Simulation summary

crystal; space group; case; theory; result; measured
Mo2S3Se; P3m1; +1% uniaxial strain along [1-100]; optB88-vdW; calculated band-gap energy 0.68 eV; Mo2S3Se (alloy, P63/mmc): optical gap = 1.79 eV (1 layer, photoluminescence)
tetragonal PbCsBrCl₂; #123; -; DFT-PBE; "a-axis lattice constant 5.721 Å; unit-cell edge length c 6.035 Å; crystallographic density D_x 4.128 g/cm3; average nearest-neighbour interatomic distance 3.129 Å"; -
monoclinic RuO₄; #15; ε_biax = -1.5% in the (100) plane; DFT (LDA); calculated direct gap E_g,dir 2.132 eV; -
hexagonal Na₃Sb; #194; under an applied pressure of 4 GPa; HSE06@PBE; calculated direct gap E_g,dir 1.476 eV; Na3Sb (α, P63/mmc) at ambient pressure: band gap = 1.1 eV
MnF₂; -; sheet; DFT-PBE; magnetic moment 1.67 μB per atom; -
Cu3Ga2AlO6; C2/m; -; DFT (LDA); electron effective mass 0.52 m_0; -
monoclinic Ga₅InN₆; #8; in the InAl₅N₆ lattice; DFT-r2SCAN; "average nearest-neighbour interatomic distance 1.911 Å; average Ga-site bond length (4 nearest neighbors) 1.914 Å"; -
Sc3Ga2AlN6; Cm; -; SevenNet-l3i5+D3(BJ) (machine-learned potential); "isotropic shear modulus μ (Hill approximation) 53.37 GPa; Hill-averaged Young's modulus 143.1 GPa; Poisson's ratio ν_H in the Hill approximation 0.340; polycrystalline P-wave velocity 7.170 km/s; transverse elastic wave velocity in the polycrystal 3.530 km/s; θ_D from elastic constants 509.1 K"; -